We ran PBEsol on ordered Ga0.2Al0.8Sb0.4As0.6 (space group R3m) and found that its calculated bandgap energy is 0.0 eV.
We ran TM on CuZn3Te4 (space group P-43m) (-2% biaxial strain in the (110) plane) and found that its calculated bandgap energy is 0.0 eV.
We ran BEEF-vdW on Ba2InAl3 (space group Cm) and found that its calculated bandgap energy is 0.0 eV.
We ran TASK on delafossite YCuO2 (space group R-3m) and found that its calculated bandgap energy is 3.5 eV. Experimentally, YCuO2 (phase not stated) has an optical gap of 3.5 eV.
We ran WC on AlZnCu4 (space group C2/m) ((100)-plane biaxial strain: +1.5%) and found that its calculated bandgap energy is 0.0 eV.
We ran LDA on SnTi2 (space group P63/mmc) ((0001)-plane biaxial strain: -3%) and found that its calculated bandgap energy is 0.0 eV.
We ran r2SCAN on WSi (space group P213) (using the CrSi cell parameters) and found that its calculated bandgap energy is 0.0 eV.
When Pt3YP (space group P4mm) is calculated with TM, the calculated bandgap energy is 0.0 eV.
We ran CAM-B3LYP on AuRb4I3 (space group Cmmm) (at 4 GPa) and found that its calculated bandgap energy is 6.7 eV.
We ran HSE06 on NaGeSb (space group P63mc) and found that its calculated bandgap energy is 0.5 eV.
We ran HSE06 on CuRuHf2 (space group Fm-3m) (under uniaxial strain of +1.6% in the [110] direction, other dimensions fixed) and found that its calculated bandgap energy is 0.0 eV.
We ran r2SCAN on AgCNS (space group Cm) and found that its calculated bandgap energy is 2.6 eV. Experiment gives AgCNS (C2/c) a band gap of 3.4 eV (powder, nanostructure, diffuse reflectance).
When Y2TeSeF2 (space group C2/m) ((010) biaxial strain, ε_∥ = +1%, ε_⊥ = 0) is calculated with TM, the calculated bandgap energy is 1.0 eV.
We ran HSE06 on Mg2TaTi (space group P4/mmm) (using the TiTaIn2 cell parameters) and found that its calculated bandgap energy is 0.0 eV.
We ran GLLB-SC on SrPb2S3 (space group P-3m1) (using the Ba2SrS3 cell parameters) and found that its calculated bandgap energy is 2.7 eV.
We ran HSE06 on Y3Ru2Ni (space group P4/mmm) (-1% biaxial strain in the (110) plane) and found that its calculated bandgap energy is 0.0 eV.
We ran HSE06 on ScK2CsP2O8 (space group P-3m1) and found that its calculated bandgap energy is 6.2 eV.
When Mg3SiO (space group Pm-3m) is calculated with LDA (VWN), the calculated bandgap energy is 0.0 eV.
We ran r2SCAN-L on hcp gallium and found that its calculated bandgap energy is 0.0 eV. Experiment gives Ga (phase not stated) a band gap of 0 eV (a metal, no gap).
We ran HSE06 on ZnTi (space group P4/nmm) (using the TiAg cell parameters) and found that its calculated bandgap energy is 0.0 eV.
We ran HSE06 on double perovskite strontium aluminum tantalate (space group Fm-3m) and found that its calculated bandgap energy is 5.2 eV.
We ran HSE06+D3 on ordered Al0.5Ga0.5OCl (space group Pmm2) and found that its calculated bandgap energy is 5.9 eV.
We ran DD-r2SCANH on Lu3O4Br (space group P4/mmm) and found that its calculated bandgap energy is 3.4 eV.
When Mo3Se3S2Te (space group P1) (on the lattice of Hf3Se3S2Te) is calculated with HSE06, the calculated bandgap energy is 1.0 eV.